{"formula": "orthorhombic Mg₂MnHf₃Ir₆", "sg": "Immm", "xc": "r²SCAN+rVV10", "net spin moment [μB per atom]": 0.41}
{"formula": "orthorhombic NiRh₂", "sg": "Immm", "case": "using the IrRh₂ cell parameters", "xc": "DFT-r2SCAN", "net spin moment [μB per atom]": 0.91}
{"formula": "cubic perovskite strontium ferrate(IV)", "sg": "Pm3̄m", "xc": "WC", "net spin moment [μB per atom]": 0.69, "experiment": "saturation moment per atom 0.7 μB (in a saturating field, 4 K, pulsed-field magnetization along [111])"}
{"formula": "gamma′-tetracobalt nitride", "case": "+2.4% equibiaxial strain in (001), other strain components zero", "xc": "r²SCAN+rVV10", "net spin moment [μB per atom]": 1.37}
{"formula": "MnRh", "sg": "Pm-3m", "case": "+2.4% biaxial strain in the (110) plane", "xc": "PBEsol+SOC", "net spin moment [μB per atom]": 2.05}
{"formula": "B19 TiAu", "sg": "Pmma", "case": "-3% biaxial strain parallel to (100)", "xc": "DFT-PBEsol", "net spin moment [μB per atom]": 0.14}
{"formula": "pyrochlore Lu₂V₂O₇", "case": "at a pressure of 6 GPa", "xc": "DFT-HSE06", "net spin moment [μB per atom]": 0.18, "experiment": "Lu2V2O7 (pyrochlore, Fd-3m) at ambient pressure: saturation moment per atom 0.169 μB (4.2 K)"}
{"formula": "tetragonal Pt₅Ni", "sg": "P4/mmm", "xc": "OFR2", "remark": "doubtful", "net spin moment [μB per atom]": 0.23}
{"formula": "tetragonal SrCo₂Ge₂", "sg": "I4/mmm", "case": "using the SrRu₂Ge₂ cell parameters", "xc": "LAK", "remark": "doubtful: the cell isn't fully relaxed", "net spin moment [μB per atom]": 0.67}
{"formula": "C15 YbCo₂", "xc": "PBEsol+SOC", "remark": "4f moments left out", "net spin moment [μB per atom]": 0.81}
{"formula": "L12 Ni₃In", "xc": "TPSS", "net spin moment [μB per atom]": 0.19}
{"formula": "monoclinic Na₂AuCoO₄", "sg": "Cm", "case": "+1.5% biaxial strain parallel to (100)", "xc": "AM05+U", "net spin moment [μB per atom]": 0.00}